Al2Ta3Ti3C4 in P3m1, #156 | PBE | electronic DOS in a window of about ±0.4 eV centered on the Fermi energy: 0.362 states/eV per atom
Mo6SbS8 in R-3 | PW91 (remark: doubtful) | electronic DOS in a window of about ±0.4 eV centered on the Fermi energy: 0.386 states/eV per atom
Co7NiSi8 in R3 | PET-OMat-S (machine-learned potential) | lowest Γ-point phonon frequency excluding acoustic modes (imaginary reported as negative): 173.7 cm-1
CoNa5SO2 in P4/mmm, #123, -1.5% biaxial strain parallel to (001), zero out-of-plane strain | MACE-MPA-0 (machine-learned potential) | elastic strain energy: 2.277 meV per atom | average in-plane stress (tensile positive): -1.285 GPa
HgRu3C in Pm-3m, #221, uniaxially strained by -3% along [110], zero transverse strain | PBE (remark: doubtful) | spin polarisation near the Fermi level: -5.38 % | maximum local spin moment: 0.035 Bohr magnetons
Sn3Sr2BaO9 in P4/mmm, #123, [110] axis strained uniaxially by +2.4% | rigid-ion Morse (force field) | elastic strain energy: 5.464 meV per atom | uniaxial stress (+ tensile, − compressive): 5.299 GPa
TiScN2 in P4/mmm, #123 | LDA (remark: doubtful) | heat of formation: -2.2 eV per atom
PbSi5C5Sn in P3m1, #156 | PBEsol | volume per atom: 14 Å^3/atom
θ-Ni2Si in P63/mmc, #194, external pressure of 6 GPa | r2SCAN | volume per atom: 10 Å^3/atom; vs experiment: Ni2Si (P63/mmc) at ambient pressure: volume 10.22 Å³/atom (diffraction)
cubic perovskite CrBaO3 in Pm-3m, #221 | PBEsol (remark: not the ground state) | net magnetization: 0.4 μB/atom
wurtzite GaAs | r2SCAN | elastic tensor component C33: 173.6 GPa | elastic tensor component C44: 37.31 GPa | ν_H: 0.235 | empirical Vickers hardness estimate: 7.056 GPa | aggregate compressional wave velocity V_P: 5.058 km s⁻¹ | shear sound speed (polycrystalline): 2.976 km s⁻¹; vs experiment: GaAs (F-43m): Knoop hardness 750 kgf/mm² (50 g load), longitudinal speed of sound 5.12 km/s, transverse speed of sound 3.35 km/s (single crystal, 300 K, piezoelectrically active shear mode); GaAs (sphalerite, F-43m): Poisson's ratio 0.29
TaN in I41md, -2% biaxial strain in the (001) plane | PBEsol (remark: doubtful) | hole effective mass m_h* harmonically averaged over directions: 0.165 m₀
CuO in P42/mmc, #131 | r2SCAN+D3(BJ) | electronic DOS in a window of about ±0.2 eV centered on the Fermi energy: 0.554 states/eV per atom | avg. Fermi velocity v_F: 2.961 10⁵ m/s
Mg4SSe3 in Cm, Cm order with 46% unlike pairs | PBEsol | volume per atom: 25 Å^3/atom
HfTiSe4 in P-4m2 | PET-OMAD-S (machine-learned potential) (remark: without LO-TO splitting) | highest Γ-point phonon frequency: 241 cm-1
BiSbTe3, 2D sheet, -0.75% in-plane uniaxial strain perpendicular to the shortest lattice vector | PBE+D4 | electron affinity: 4.2 eV